Calculated properties

Calculations on β-TiCu$_3$ (-1.5% axial strain in the [100] direction) with PET-OMAD-S (machine-learned potential) (remark: without LO-TO splitting) yield a highest phonon wavenumber at q = 0 (without LO–TO splitting) of 273 cm-1.
With DFT (PBEsol), we obtain for Cu3 O4 Sr1 in Cmmm (-1% axial strain in the [010] direction) (remark: doubtful; without LO-TO splitting) a highest phonon wavenumber at q = 0 (without LO–TO splitting) of 557 cm-1.
With optPBE-vdW, we obtain for ordered Cd$_{0.5}$Zn$_{0.5}$S$_{0.25}$Se$_{0.75}$ in R3m (remark: without LO-TO splitting) a highest phonon wavenumber at q = 0 (without LO–TO splitting) of 271 cm-1.
With DFT (PBEsol), we obtain for C1 Si5 Ti8 in I$\bar{4}$ (remark: without LO-TO splitting) a highest phonon wavenumber at q = 0 (without LO–TO splitting) of 547 cm-1.
With N12, we obtain for antiperovskite Sr$_3$SnO in Pm$\bar{3}$m (remark: without LO-TO splitting) a highest phonon wavenumber at q = 0 (without LO–TO splitting) of 254 cm-1.
Calculations on Rb2ScInBr6 in R-3 with PET-MAD-S 1.6 (machine-learned potential) (remark: without LO-TO splitting) yield a highest phonon wavenumber at q = 0 (without LO–TO splitting) of 223 cm-1.
With PET-OMAD-S (machine-learned potential), we obtain for Ca1 In1 Se2 in P4/mmm (remark: without LO-TO splitting) a highest phonon wavenumber at q = 0 (without LO–TO splitting) of 189 cm-1.
With PET-OMat-S (machine-learned potential), we obtain for In1 Mo2 Sn3 in Fmm2 (remark: without LO-TO splitting) a highest phonon wavenumber at q = 0 (without LO–TO splitting) of 214 cm-1.
Calculations on 3R-tantalum disulphide (-3% [0001] uniaxial strain, lateral dimensions fixed) with HSE06+D3(BJ) (remark: without LO-TO splitting) yield a highest phonon wavenumber at q = 0 (without LO–TO splitting) of 430 cm-1. As measured, unstrained TaS2 (2H, P63/mmc) has a highest zone-centre phonon of 400 cm⁻¹ (Raman spectroscopy).
With PET-MAD-S 1.6 (machine-learned potential), we obtain for Mo1 O6 Ra2 Y1 in Fm$\bar{3}$m (-0.75% (001) biaxial strain) (remark: without LO-TO splitting) a highest phonon wavenumber at q = 0 (without LO–TO splitting) of 667 cm-1.
Calculations on AgMg2GaO4 in I-42m with PET-OMAD-S (machine-learned potential) (remark: without LO-TO splitting) yield a highest phonon wavenumber at q = 0 (without LO–TO splitting) of 625 cm-1.
Calculations on TiMo2Sb in P42/mmc with SevenNet-0 (machine-learned potential) (remark: without LO-TO splitting) yield a highest phonon wavenumber at q = 0 (without LO–TO splitting) of 318 cm-1.
With DFT (r2SCAN), we obtain for Ge4 Mg1 O9 in C2 (remark: without LO-TO splitting) a highest phonon wavenumber at q = 0 (without LO–TO splitting) of 913 cm-1.
With PET-OMat-S (machine-learned potential), we obtain for K2ThCl4IBr in Cm (remark: without LO-TO splitting) a highest phonon wavenumber at q = 0 (without LO–TO splitting) of 281 cm-1.
With hybrid DFT (HSE06), we obtain for Ge2 Ti2 V1 Zr1 in P$\bar{4}$m2 (-1.5% (001) biaxial strain) (remark: without LO-TO splitting) a highest phonon wavenumber at q = 0 (without LO–TO splitting) of 359 cm-1.
With r²SCAN+D3(BJ), we obtain for hexagonal gallium monotelluride (-2.4% axial strain in the [1$\bar{1}$00] direction) (remark: without LO-TO splitting) a highest phonon wavenumber at q = 0 (without LO–TO splitting) of 291 cm-1. As measured, GaTe (P63/mmc) has a highest zone-centre phonon of 287.3 cm⁻¹ (film, 9 nm, Raman).
Calculations on In2GeTe in I-42d (+1.6% biaxial strain in the (001) plane) with SG4 (remark: without LO-TO splitting) yield a highest phonon wavenumber at q = 0 (without LO–TO splitting) of 234 cm-1.
Calculations on ordered Hg$_{0.25}$Zn$_{0.75}$Se$_{0.5}$Te$_{0.5}$ in P3m1 (-1.5% axial strain in the [11$\bar{2}$0] direction) with DFT (PBEsol) (remark: without LO-TO splitting) yield a highest phonon wavenumber at q = 0 (without LO–TO splitting) of 215 cm-1.
Calculations on K2SnNbO6 in Fm-3m with DFT (r2SCAN) (remark: without LO-TO splitting) yield a highest phonon wavenumber at q = 0 (without LO–TO splitting) of 833 cm-1.
Calculations on Ca1 F1 N1 Sr1 in R3m with DFT (PBEsol) (remark: without LO-TO splitting) yield a highest phonon wavenumber at q = 0 (without LO–TO splitting) of 474 cm-1.
Calculations on Mg1 Sc2 Zr1 in P4/mmm with vdW-DF3-opt2 (remark: without LO-TO splitting) yield a highest phonon wavenumber at q = 0 (without LO–TO splitting) of 240 cm-1.
Calculations on Bi1 F6 In1 V1 in P3 with DFT (r2SCAN) (remark: without LO-TO splitting) yield a highest phonon wavenumber at q = 0 (without LO–TO splitting) of 399 cm-1.
With DFT (PBEsol), we obtain for Ga2 Mg1 O6 Si1 in R3 (remark: without LO-TO splitting) a highest phonon wavenumber at q = 0 (without LO–TO splitting) of 716 cm-1.
Calculations on orthorhombic silicon(IV) sulfide (-0.5% axial strain in the [100] direction) with r²SCAN+D3(BJ) (remark: without LO-TO splitting) yield a highest phonon wavenumber at q = 0 (without LO–TO splitting) of 626 cm-1. Experiment gives unstrained SiS2 (bulk chain structure of edge-sharing tetrahedra, Ibam) a highest zone-centre phonon of 630 cm⁻¹ (Raman).
With PET-OMAD-S (machine-learned potential), we obtain for NbGe2 in Fddd (remark: without LO-TO splitting) a highest phonon wavenumber at q = 0 (without LO–TO splitting) of 277 cm-1.
With hybrid DFT (HSE06), we obtain for Pd2 Pt1 Sn1 in P4/mmm (-1.5% (001) biaxial strain) (remark: without LO-TO splitting) a highest phonon wavenumber at q = 0 (without LO–TO splitting) of 210 cm-1.
With hybrid DFT (HSE06), we obtain for InGa6P7 in R3m (-2% biaxial strain in the (0001) plane) (remark: without LO-TO splitting) a highest phonon wavenumber at q = 0 (without LO–TO splitting) of 406 cm-1.
With DFT (r2SCAN), we obtain for Ge1 Hf2 in I4/mcm (-1% (001) biaxial strain) (remark: without LO-TO splitting) a highest phonon wavenumber at q = 0 (without LO–TO splitting) of 253 cm-1.
Calculations on Ta2 Ti1 W4 in R$\bar{3}$m with DFT (PBEsol) (remark: without LO-TO splitting) yield a highest phonon wavenumber at q = 0 (without LO–TO splitting) of 275 cm-1.
With DFT (PBEsol), we obtain for ordered Nb$_2$In$_{0.5}$Al$_{0.5}$C in P$\bar{6}$m2 (remark: without LO-TO splitting) a highest phonon wavenumber at q = 0 (without LO–TO splitting) of 651 cm-1.
Calculations on Ag2 Br6 Pb1 Sn1 in Cm ((001)-plane biaxial strain: +2%, cell clamped out of plane) with DFT (PBEsol) (remark: without LO-TO splitting) yield a highest phonon wavenumber at q = 0 (without LO–TO splitting) of 153 cm-1.
Calculations on As1 Au1 Sr2 in Fm$\bar{3}$m (constrained to the Ca$_2$AuAs lattice) with DFT (PBEsol) (remark: without LO-TO splitting) yield a highest phonon wavenumber at q = 0 (without LO–TO splitting) of 164 cm-1.